Al$_2$MoO$_6$ (aluminum molybdenum oxide) (P4$_2$/mnm) / r2SCAN meta-GGA / bulk modulus: 234 GPa
LaGdPt intermetallic (Pnma) / r2SCAN meta-GGA / magnetic moment: 0.00 Bohr magnetons per atom
BaLaF$_5$ (barium lanthanum fluoride) (C2/c) / r2SCAN+rVV10 / modulus of rigidity: 22 GPa / modulus of elasticity in tension: 59 GPa
KBa$_4$Nb$_3$O$_{12}$ (potassium barium niobium oxide) (Im$\bar{3}$m), non-spin-polarized / r2SCAN meta-GGA / formation enthalpy: -2.98 eV per atom
Mn2Se3 (R3m) / r2SCAN meta-GGA / volume per atom: 21.5 Å³ per atom
Li$_3$Ti$_2$VO$_6$ (lithium titanium vanadium oxide) (C2/m) / r2SCAN meta-GGA / magnetic moment: 0.00 Bohr magnetons per atom
Co$_2$ZnAl$_4$ intermetallic (C2/m) / r2SCAN meta-GGA / largest atomic magnetic moment: 0.22 μ_B / magnetisation μ$_{0M}$: 0.04 T / absolute spin polarisation at the Fermi level: 59 % / energy gain of the FM state over the most stable alternative spin configuration: 5 meV per magnetic atom
MgMnP$_2$S$_6$ (C2) / r2SCAN+rVV10 / volume per atom: 20.6 Å³ per atom
Rb(ClO$_4$)Ne (P6$_3$mc) / r2SCAN meta-GGA / formation enthalpy: -0.62 eV per atom
VCrReMn intermetallic (P4/nmm) / r2SCAN meta-GGA / volume per atom: 13.4 Å³ per atom
AgNO3 (R-3c) / HSE06 hybrid DFT / magnetic moment: 0.00 Bohr magnetons per atom
Ti2NiBeGe2 (P-4m2) / r2SCAN+rVV10 / formation enthalpy: -0.60 eV per atom
GdAuGe (P63mc) / r2SCAN meta-GGA / exothermicity of the N$_2$ uptake reaction: 2.03 eV per molecule / N$_2$ uptake by weight in the first reaction step: 2.2 %
LuHf2TaO8 (Fmm2) / r2SCAN meta-GGA / crystal density: 10.14 g/cm3 / energy above the lowest-energy combination of other phases: 44 meV atom⁻¹ / cohesive energy of the solid: 7.60 eV per atom
TlNiO$_3$ perovskite (P2$_1$/c) / r2SCAN+U / magnetic moment: 0.20 Bohr magnetons per atom
Na$_2$S (sodium sulfide) (Cmce) / r2SCAN meta-GGA / crystal density: 1.97 g/cm3 / energy above the lowest-energy combination of other phases: 80 meV atom⁻¹ / cohesive energy of the solid: 2.90 eV per atom; vs expt.: Na2S (Fm-3m): density 1.86 g/cm³ (printed as specific gravity), cohesive energy 204.7 kcal/mol (experimental atomization energy per formula unit)
Al$_3$PSe$_3$ (Pc) / r2SCAN meta-GGA / magnetic moment: 0.00 Bohr magnetons per atom
AlSbO4 (P21212) / r2SCAN meta-GGA / theoretical smallest direct gap: 2.88 eV
RbCoO$_2$ (rubidium cobalt oxide) (Ima2) / r2SCAN+U / largest atomic magnetic moment: 2.72 μ_B / magnetisation μ$_{0M}$: 0.00 T / energy gain of the FM state over the most stable alternative spin configuration: -316 meV per magnetic atom
HgPo (P3121) / r2SCAN+rVV10 / crystal density: 10.35 g/cm3 / cohesive energy of the solid: 1.64 eV per atom; vs expt.: HgPo (halite type, Fm-3m): density 11.1 g/cm³
Cs3YF6 (R-3) / r2SCAN meta-GGA / volume per atom: 26.1 Å³ per atom; vs expt.: Cs3YF6 (I4/mmm): volume 23.21 Å³/atom (diffraction)
SrRh$_6$Sb$_4$ (strontium rhodium antimonide) (P$\bar{6}$m2) / r2SCAN meta-GGA / crystal density: 9.76 g/cm3 / energy above the lowest-energy combination of other phases: -13 meV atom⁻¹ / cohesive energy of the solid: 4.66 eV per atom / density of states at the Fermi level: 0.53 per eV per atom
wurtz-stannite Cu$_2$ZnGeSe$_4$ / r2SCAN meta-GGA / crystal density: 5.54 g/cm3 / energy above the lowest-energy combination of other phases: 11 meV atom⁻¹ / cohesive energy of the solid: 3.34 eV per atom; vs expt.: Cu2ZnGeSe4 (tetragonal): density 5.48 g/cm³
CuI (copper iodide) (Pmm2) / HSE06 hybrid DFT / theoretical smallest direct gap: 1.81 eV; vs expt.: CuI (F-43m): band gap 2.95 eV (298 K)